| formula | symmetry | system | method | remark | E_f [eV per atom] | lab value |
|---|---|---|---|---|---|---|
| tetragonal HfSnGe2O8 | I-4, tetragonal | - | MACE-MPA-0 (machine-learned potential) | - | -2.2 | - |
| monoclinic HfSn2SiO8 | C2, monoclinic | - | r²SCAN+rVV10 | doubtful: it includes the strain energy of another functional's geometry | -2.3 | - |
| Al2PSb | P3m1 | - | GGA-PBEsol | - | -0.3 | - |
| trigonal platinum disulphide | P-3m1, trigonal | 2D sheet, number of layers: 1 | PBE+D3(BJ) | - | -0.3 | - |
| rhombohedral caesium hexafluorobismuthate | R-3, rhombohedral | - | SevenNet-l3i5 (machine-learned potential) | - | -2.3 | - |
| hexagonal Sn2GeSi3C6 | P-62m, hexagonal | - | r²SCAN+rVV10 | - | 0.8 | - |
| Sc2AlInN4 | Pmm2 | - | revPBE | doubtful: it includes the strain energy of another functional's geometry | -0.9 | - |
| rhombohedral AgGaNBr | R3m, rhombohedral | - | GGA-PBE | doubtful: it includes the strain energy of another functional's geometry | -0.1 | - |
| orthorhombic ordered InAs0.125P0.125Sb0.75 | Imm2, orthorhombic | - | SevenNet-l3i5 (machine-learned potential) | - | -0.1 | - |
| MgCO3 | Pnma | - | GGA-PBE | - | -2.0 | MgCO3 (R-3c): formation enthalpy -1096 kJ/mol (298 K) |
| monoclinic ordered Ga0.5Al0.375In0.125P | Pm, monoclinic | - | GGA-PBEsol | - | -0.4 | - |
| CdMg3ZnTe5 | Pm | - | GGA-PBEsol | - | -0.6 | - |
| MnP-type PdGe | Pnma | - | GGA-PBE | - | -0.4 | - |
| InGa3Al2N6 | Cm | - | SevenNet-0 (machine-learned potential) | - | -0.7 | - |
| Mo3Te2Se4 | - | 2D sheet | r²SCAN | doubtful: it includes the strain energy of another functional's geometry | -0.6 | - |
| monoclinic aluminum orthophosphate | P21, monoclinic | - | GGA-PBEsol | - | -2.5 | AlPO4 (phase not stated): formation enthalpy -1733.8 kJ/mol (single crystal, 298 K) |
| indium monophosphide | - | - | SevenNet-0+D3(BJ) (machine-learned potential) | - | -0.2 | formation enthalpy -88.7 kJ/mol (298 K) |
| orthorhombic PtFeCo5Ni | Immm, orthorhombic | - | GGA-PBEsol | - | 0.0 | - |
| monoclinic Ge3Si5C5Sn3 | Pm, monoclinic | - | GGA-PBEsol | - | 0.4 | - |
| MnP-type PtGe | Pnma | - | MACE-MPA-0 (machine-learned potential) | - | -0.5 | formation enthalpy -90.79 kJ/mol (direct synthesis calorimetry) |
| monoclinic Hf2TaNbWC5 | Cm, monoclinic | - | r²SCAN | - | -0.8 | - |
| A15 Nb3Ga | - | - | GGA-PBE | - | -0.2 | - |
| Ni3Fe | I4/mmm | - | r²SCAN | doubtful: it includes the strain energy of another functional's geometry | -0.1 | - |
| rock-salt cadmium monoxide | - | - | GGA-PBEsol | - | -1.1 | formation enthalpy -61 kcal/mol (NaCl structure) |